Computed values

At the HSE06 hybrid DFT level, a two-dimensional structure of orthorhombic GeS (space group #62) (3L) shows an E<sub>vac</sub> − E<sub>CBM</sub> of 3.29 eV. In the lab, GeS (Pnma) shows an electron affinity of 4.11 eV (photoemission ionisation energy minus band gap). At the DFT-LDA level, the (100) facet of monoclinic Ga<sub>2</sub>O<sub>3</sub> (film thickness 18.2 Å) shows an E<sub>vac</sub> − E<sub>CBM</sub> of 5.51 eV. Experimentally, it has an electron affinity of 4 eV (single crystal, (100) face, photoemission spectroscopy). According to DFT-LDA, the (11-20) facet of ordered Hg<sub>0.5</sub>Zn<sub>0.5</sub>Te (space group #160) (film thickness 6.6 Å) has an E<sub>vac</sub> − E<sub>CBM</sub> of 4.16 eV. According to rev-vdW-DF2, a two-dimensional structure of ordered Hf<sub>0.75</sub>Ti<sub>0.25</sub>S<sub>2</sub> (space group #10) (2L) has an E<sub>vac</sub> − E<sub>CBM</sub> of 5.69 eV. At the revPBE+D3(BJ) level, the (11-20) surface of GaAl2P2As (space group P3m1) (7.8 Å film) shows an E<sub>vac</sub> − E<sub>CBM</sub> of 4.15 eV. At the PBE+D3(BJ) level, the (0001) facet of alpha-quartz SiO<sub>2</sub> (space group #154) (film thickness 9.1 Å) shows an E<sub>vac</sub> − E<sub>CBM</sub> of 4.56 eV. In experiments on SiO2 (amorphous), the electron affinity is 0.9 eV (300 K, approximate). According to DFT-LDA, a two-dimensional structure of massicot (PbO) (2L) has an E<sub>vac</sub> − E<sub>CBM</sub> of 2.76 eV. According to LAK, a two-dimensional structure of Sn<sub>3</sub>ZnO<sub>4</sub> (space group #25) (1 monolayer) (remark: doubtful) has an E<sub>vac</sub> − E<sub>CBM</sub> of 2.43 eV. According to DFT-LDA, the (11-20) facet of ordered Mg<sub>0.5</sub>Zn<sub>0.5</sub>O (space group #166) (film thickness 7.4 Å) has an E<sub>vac</sub> − E<sub>CBM</sub> of 3.97 eV. At the HSE06@PBE level, a sheet of ZnCd3Se4 (space group I-42m) (2 layers) shows an E<sub>vac</sub> − E<sub>CBM</sub> of 4.22 eV. According to HSE03, a sheet of BiSb3Se6 has an E<sub>vac</sub> − E<sub>CBM</sub> of 4.83 eV. According to r2SCAN meta-GGA, the (010) facet of Sc<sub>2</sub>GeHfO<sub>7</sub> (space group #8) (film thickness 8.8 Å) has an E<sub>vac</sub> − E<sub>CBM</sub> of 2.55 eV. According to HSE06@PBE, the (100) facet of LiSiNO (space group #29) (film thickness 7.8 Å) has an E<sub>vac</sub> − E<sub>CBM</sub> of 2.00 eV. At the optB86b-vdW level, the (100) facet of zircon-type YVO<sub>4</sub> (film thickness 10.7 Å) shows an E<sub>vac</sub> − E<sub>CBM</sub> of 4.69 eV. At the HSEsol level, a two-dimensional structure of ScSbSTe<sub>2</sub> (space group #8) (2L) (remark: doubtful: the step to a band edge, which was taken from another method's bands, may not hold here) shows an E<sub>vac</sub> − E<sub>CBM</sub> of 4.52 eV. According to WC, the (11-20) facet of CuYOS (space group #160) (film thickness 5.7 Å) has an E<sub>vac</sub> − E<sub>CBM</sub> of 2.39 eV. At the DFT (PBEsol) level, the (11-20) facet of InGa<sub>2</sub>PAs<sub>2</sub> (space group #156) (film thickness 4.0 Å) shows an E<sub>vac</sub> − E<sub>CBM</sub> of 3.69 eV. At the r²SCAN+rVV10 level, a sheet of SnGeS2Se2 (space group Pm) (1 layer) (remark: doubtful) shows an E<sub>vac</sub> − E<sub>CBM</sub> of 5.46 eV. According to r2SCAN meta-GGA, the (110) facet of Na<sub>3</sub>Bi (space group #225) (film thickness 16.1 Å) has an E<sub>vac</sub> − E<sub>CBM</sub> of 3.21 eV. At the optB86b-vdW level, the (100) surface of Cd3SeS2 (space group Imm2) (10.4 Å film) shows an E<sub>vac</sub> − E<sub>CBM</sub> of 4.57 eV. At the revPBE level, the (001) facet of galena (PbS) (space group #225) (film thickness 11.8 Å) shows an E<sub>vac</sub> − E<sub>CBM</sub> of 2.97 eV. In the lab, PbS (Fm-3m) shows an electron affinity of 4.6 eV (300 K). At the r²SCAN+rVV10 level, the (11-20) surface of RbPb2AsBr2 (space group P-6m2) (6.4 Å film) shows an E<sub>vac</sub> − E<sub>CBM</sub> of 3.81 eV. At the r²SCAN+D3(BJ) level, a two-dimensional structure of Hf<sub>3</sub>SSe<sub>3</sub>Te<sub>2</sub> (space group #8) (1 monolayer) shows an E<sub>vac</sub> − E<sub>CBM</sub> of 4.75 eV. At the MS2 level, the (0001) facet of SnO<sub>2</sub> (space group #154) (film thickness 8.3 Å) shows an E<sub>vac</sub> − E<sub>CBM</sub> of 5.48 eV. Experiment gives SnO2 (P42/mnm) an electron affinity of 5 eV. According to HSE06 hybrid DFT, the (11-20) facet of ordered InAs<sub>0.5</sub>Sb<sub>0.5</sub> (space group #156) (film thickness 6.7 Å) has an E<sub>vac</sub> − E<sub>CBM</sub> of 4.06 eV. At the DFT (PBEsol) level, the (010) facet of ordered Hf<sub>0.5</sub>Zr<sub>0.5</sub>O<sub>2</sub> (space group #7) (film thickness 5.0 Å) shows an E<sub>vac</sub> − E<sub>CBM</sub> of 3.80 eV. At the DFT (PBEsol) level, the (10-10) surface of wurtzite AlP (space group P63mc) (16.8 Å film) shows an E<sub>vac</sub> − E<sub>CBM</sub> of 3.88 eV. At the PBE+D3 level, the (100) surface of Ga2AlP3 (space group I-4m2) (3.9 Å film) shows an E<sub>vac</sub> − E<sub>CBM</sub> of 3.58 eV. According to PBE+D3, the (010) facet of In<sub>3</sub>AsSb<sub>2</sub> (space group #44) (film thickness 20.7 Å) has an E<sub>vac</sub> − E<sub>CBM</sub> of 4.42 eV. According to HSE06@PBE, the (100) facet of t-HfO<sub>2</sub> (film thickness 7.2 Å) has an E<sub>vac</sub> − E<sub>CBM</sub> of 1.54 eV. Experiment gives HfO2 (phase not stated) an electron affinity of 2.5 eV. According to DFT (PBEsol), the (11-20) facet of Li<sub>2</sub>SbNbO<sub>6</sub> (space group #148) (film thickness 7.7 Å) has an E<sub>vac</sub> − E<sub>CBM</sub> of 4.95 eV. According to DFT-LDA, a two-dimensional structure of SnSSe (space group #186) (2L) (remark: doubtful) has an E<sub>vac</sub> − E<sub>CBM</sub> of 5.71 eV.